We ran DFT (PBEsol) on Zn4PbSSe4 (space group R3m) (on the lattice of CdZn4SSe4) and found that its lowest zone-centre optic mode frequency (negative when imaginary) is -29.72 cm^-1.
We ran r2SCAN meta-GGA on ordered Sr2TeBr0.5Cl1.5 (space group Cm) and found that its heat of formation is -2.47 eV per atom.
When TaInSr2O6 (space group Fm-3m) is calculated with r2SCAN meta-GGA, the lowest zone-centre optic mode frequency (negative when imaginary) is -168.3 cm^-1.
When B3PAsSb (space group Cm) (+0.8% uniaxial strain along [100]) is calculated with r2SCAN meta-GGA, the longest Sb bond length in the first coordination shell is 2.289 angstrom and the average strain perpendicular to the loading direction is -0.084 %.
We ran DFT (PBEsol) on ordered CsNaSe0.5Te0.5 (space group P4mm) and found that its calculated energy gap is 2.00 eV.
When Ba2MnO3 (space group Immm) (on the lattice of Sr2MnO3) is calculated with rMS-RPBEl, the magnetic moment is 0.53 Bohr magnetons per atom.
When MgTe (space group R3m) (-0.5% biaxial strain in the (0001) plane) is calculated with mBEEF, the atomic volume is 33.5 A^3/atom. Experimentally, unstrained MgTe (P63mc) has a volume of 33.00 Å³/atom (diffraction).
When Sc4La (space group I4/m) is calculated with DFT (PBEsol) (remark: doubtful), the in-plane Drude plasma frequency is 2.716 eV, the free-carrier plasma energy in the c direction is 3.005 eV and the ρ × λ parallel to the c axis is 13.51 10⁻¹⁶ Ω m².
When ordered Ba2Sb0.5As0.5 (space group P4/mmm) (on the lattice of Sr4SbAs) is calculated with HSE06 hybrid DFT, the density of states N(E) averaged over approximately E_F ± 0.2 eV is 0.399 states/eV per atom.
We ran optB88-vdW on TaNb2TiC4 (space group Pmm2) and found that its density of states N(E) averaged over approximately E_F ± 0.2 eV is 0.351 states/eV per atom.
When SnAlAuS4 (space group I-4) is calculated with HSE06 hybrid DFT, the atomic volume is 23.8 A^3/atom.
We ran MACE-MPA-0 (machine-learned potential) on PtNbHf2 (space group Fm-3m) and found that its lowest zone-centre optic mode frequency (negative when imaginary) is 100.4 cm^-1.
When NiAgP (space group F-43m) is calculated with WC (remark: without LO-TO splitting), the highest-frequency Γ mode without LO–TO splitting is 296 cm^-1.
We ran AM05 on Al3WHf2 (space group R-3m) (+3% uniaxial strain along [0001]) and found that its atomic volume is 17.4 A^3/atom.
When δ-MoN (space group P63mc) is calculated with OFR2, the atomic volume is 10.0 A^3/atom. In experiments on it, the volume is 10.01 Å³/atom (diffraction).
We ran SevenNet-0 (machine-learned potential) on Co4MnSc (space group F-43m) (on the lattice of YMnCo4) (remark: without LO-TO splitting) and found that its highest-frequency Γ mode without LO–TO splitting is 318 cm^-1.
When ZrSc2CaO6 (space group R3) is calculated with SG4, the ⟨ε_∞⟩ is 4.555, the orientationally averaged refractive index in the long-wavelength limit is 2.134 and the Δn (n_e − n_o) is -0.073.
When ordered CaSn0.5Ge0.5S2 (space group P2/m) is calculated with r2SCAN meta-GGA, the atomic volume is 23.1 A^3/atom.
When Ba2MgS2Br2 (space group I4/mmm) (+2% biaxial strain in the (100) plane, other dimensions held) is calculated with DFT (PBEsol), the E(ε) − E(0) is 6.248 meV atom⁻¹ and the average of the two in-plane principal stresses (tension taken as positive) is 1.671 GPa.
We ran SOGGA on SrLiP (space group P4/nmm) and found that its average electron effective mass is 0.17 m₀.
We ran PET-OMat-S (machine-learned potential) on NbMoGe2 (space group P3m1) and found that its heat of formation is -0.16 eV per atom.
When Zn6S2Te3Se (space group Cm) is calculated with B3LYP, the calculated energy gap is 1.73 eV.
When ZnCdMgSe3 (space group P63mc) is calculated with r2SCAN+rVV10, the heat of formation is -0.98 eV per atom.
When ordered Ge0.625Sn0.375 (space group R3m) is calculated with MACE-MPA-0 (machine-learned potential), the heat of formation is 0.05 eV per atom.